Simulation summary

compound	symmetry	system	theory	remark	result	measured
ordered Si0.5Ge0.5	P3m1, No. 156	+2% strain applied along the [0001] axis	GFN1-xTB (tight binding)	without LO-TO splitting	top optical phonon 429 cm-1	Si0.5Ge0.5 (diamond-type random alloy, Fd-3m): highest zone-centre phonon 490 cm⁻¹ (film, 300 K, Raman scattering)
ordered Cd0.5Zn0.5Te	P-4m2, No. 115	biaxially strained by +2.4% in the (110) plane, cell otherwise fixed	r2SCAN	-	mean electron mass 0.09 m_e	-
ordered CsTlI1.5Cl1.5	R3m, No. 160	under biaxial strain of +0.5% in the (0001) plane	PBEsol	-	lattice constant a 8.338 Å; lattice constant c 19.95 Å; density 4.817 g/cm³; mean distance to the nearest neighbour 2.990 Å; shortest distance from I to its first shell of neighbours 2.934 Å; longest distance from I to its first shell of neighbours 3.300 Å	-
PdCo	R-3m, No. 166	-	LDA	-	density of states within about 0.2 eV of the Fermi level 1.072 states/eV per atom; mean Fermi velocity 3.597 10⁵ m/s; spin polarisation near the Fermi level -72.76 %; largest spin moment on one atom 1.831 μB	PdCo (phase not stated): ordered moment 2 μB (for Co, neutron diffraction)
Mg6O5S	P2/m, No. 10	-	PBEsol	without LO-TO splitting	top optical phonon 597 cm-1	-
SrAg4PbO4	C2, No. 5	-	r2SCAN	doubtful: it includes the strain energy of another functional's geometry	energy of formation -0.95 eV/atom	-
AlB2-type titanium diboride	-	-	LDA	-	density of states within about 0.2 eV of the Fermi level 0.121 states/eV per atom	-
HfTa2Nb2N5	Amm2, No. 38	-	LDA	doubtful: it includes the strain energy of another functional's geometry	energy of formation -1.76 eV/atom	-
4H-germanium	-	under biaxial strain of -1.2% in the (0001) plane	Tersoff (force field)	without LO-TO splitting	top optical phonon 341 cm-1	unstrained Ge (diamond cubic, Fd-3m): highest zone-centre phonon 300.5 cm⁻¹ (300 K, micro-Raman spectroscopy)
1T-hafnium diselenide	P-3m1, No. 164	-	LDA	doubtful: the gap is so narrow that the bands may be crossed or inverted	computed smallest direct gap 1.251 eV	smallest direct gap 2.02 eV (1T, reflectivity)
InGaScAlO6	R3, No. 146	+1% strain applied along the [0001] axis	PBEsol	-	volume 10.7 Å³/atom	-
ordered InGa0.5Al0.5O3	Cm, No. 8	under biaxial strain of -3.6% in the (100) plane	mBJ	-	hole mass (harmonic mean over directions) 1.778 m_e	-
Ti2MoCN2	Imm2, No. 44	using the Ti2HfCN2 cell parameters	PBEsol	-	density of states within about 0.2 eV of the Fermi level 0.440 states/eV per atom	-
NaO (sodium peroxide)	P63/mmc, No. 194	-	PBE	-	energy relative to the P-62m structure 593.4 meV/atom	-
Ti3V2N5	R-3m, No. 166	P = 15 GPa	MS2	doubtful	density of states within about 0.2 eV of the Fermi level 0.434 states/eV per atom	-
ordered PbZr0.5Ti0.5O3	P4/mmm, No. 123	-	revPBE	doubtful: it includes the strain energy of another functional's geometry	energy of formation -2.17 eV/atom	-